Calculated properties

optB88-vdW run on orthorhombic KZnAuSe2 (No. 67) finished: formation energy from the elements = -0.72 eV per atom
rVV10 run on triclinic vanadia (V2O5) (No. 2), +2% strain applied along the [100] axis finished: lowest optical phonon frequency at Γ (imaginary shown as negative) = 72.60 cm-1
WC run on K2PdH6 (Fm-3m) finished: calculated electronic band gap = 3.42 eV
r²SCAN run on trigonal BaSrCd2Zn2 (No. 164), using the BaSrAg2Zn2 cell parameters finished: calculated electronic band gap = 0.00 eV
PBEsol+DMFT run on tetragonal LaRhP (No. 109), -1.6% strain applied along the [110] axis finished: calculated electronic band gap = 0.00 eV; vs measured: unstrained LaRhP (I41md): band gap 0 eV (a metal, no gap)
PBEsol run on SnGe2SiS8 (P-4) finished: c33 = 39.87 GPa, c44 = 22.53 GPa, Hill-averaged Poisson ratio = 0.232, longitudinal sound velocity v_l (polycrystalline) = 3.464 km s⁻¹, S-wave velocity of the polycrystalline material = 2.047 km s⁻¹, Debye temperature from elastic wave velocities = 233.9 K
evGW0@PBEsol run on wurtzite gallium monophosphide, at a pressure of 1 GPa finished: calculated electronic band gap = 2.25 eV; vs measured: GaP (P63mc): band gap 2.19 eV (nanostructure, film, 10 K, photoluminescence excitation)
r²SCAN run on tetragonal Pt5Au (No. 123), +2.4% isotropic strain within the (001) plane (remark: doubtful) finished: energy relative to the unstrained structure = 7.465 meV atom⁻¹